Simulation summary

Q: What does HSE06 with spin-orbit coupling give for Sr(N3)2 (Fddd)?
A: The E$_{g}$,dir − E$_{g}$ (HSE06+SOC) is 0.08 eV and the spin–orbit lowering of the HSE06 gap E$_{g}$ is 0.00 eV.

Task: estimate the r²SCAN+U with independent particles and r²SCAN+U's gap, where absorption reaches 1 per μm result for Cu$_{3}$MgO$_{14}$V$_{4}$ (P1) (remark: by direct transitions alone, 0.26 eV above the indirect gap).
Answer: photon energy at which the absorption coefficient reaches 1 μm⁻¹ 2.30 eV

Task: estimate the phonons alone in r²SCAN, at 300 K result for P$_{2}$SSc$_{3}$ (Immm).
Answer: electronic mean free path ℓ at T = 300 K calculated with r²SCAN 13.4 nm

Q: What does phonons at Γ and the response to a field (r²SCAN+rVV10) give for BeCuGaSe$_{3}$ (Cm)?
A: The low-frequency dielectric constant used as input to AMSET is 9.9 and the effective polar phonon frequency in energy units is 37 meV.

Task: estimate the r²SCAN+rVV10 result for Cu$_{2}$LaSb$_{2}$ (Cmcm).
Answer: ρ$_{calc}$ 7.66 g/cm³, energy relative to competing phases 54 meV atom⁻¹, E$_{coh}$ 4.24 eV per atom and DOS at the Fermi level 0.25 per eV per atom

Q: What does DFT-PBEsol give for Ba2Ni3N2 (Aea2)?
A: The modulus of rigidity is 26 GPa and the modulus of elasticity is 70 GPa.

Q: What does anisotropic Eliashberg theory in r²SCAN give for pyrite CuS$_{2}$?
A: The anisotropic Eliashberg T$_{c}$ (r2SCAN) is 1.6 K.
Measurements on it find a superconducting temperature of 1.5 K (by resistivity and heat capacity, on a single crystal).

Q: What does DFT-r2SCAN give for ZnAs (Pbca)?
A: The compression modulus is 73 GPa.

Task: estimate the DFT-HSE06 result for Mg$_{5}$Sb$_{4}$Sr (P$\bar{3}$m1) (temperature: 300).
Answer: BTE-predicted c-direction phonon thermal conductivity κ$_{ph}$ at 300 K in HSE06 1.30 W/m-K

Task: estimate the strained cells' stresses (r²SCAN+rVV10) result for rock-salt CaO (Fm-3m) (temperature: 300, carriers: electrons, doping: 19).
Answer: AMSET input longitudinal modulus 232 GPa

Task: estimate the DFT-r2SCAN result for the (001) surface of K2Sn3O7 (Pnma).
Answer: ionisation energy 5.3 eV

Q: What does an independent-particle absorption spectrum (r²SCAN, shifted to HSE06's gap) give for SeSi (Pnma)?
A: The theoretical optical absorption edge minus bandgap is 1.07 eV, the Δn at 589 nm is 0.579 and the refractive index at 589 nm is 4.47.

Q: What does r²SCAN+rVV10 give for Co$_{2}$Fe$_{5}$(21$\bar{3}$7) surface (R$\bar{3}$m)?
A: The electron work function is 4.2 eV.

Task: estimate the DFT-r2SCAN result for Ga$_{3}$Gd$_{3}$O$_{12}$Sc$_{2}$ garnet.
Answer: volume per atom 12 Å^3/atom

Q: What does Boltzmann equation in the hybrid HSE06 give for Ba$_{3}$O$_{12}$Ta$_{4}$ (Im$\bar{3}$m)?
A: The off-diagonal share of the lattice thermal conductivity at 300 K in an HSE06 BTE calculation is 5.47 % and the average phonon broadening relative to mode frequency at 300 K from the BTE with the HSE06 hybrid functional is 1.17 %.

Task: estimate the DFT-r2SCAN result for LiPd$_{5}$ (C2/m).
Answer: modulus of rigidity 52 GPa and modulus of elasticity 140 GPa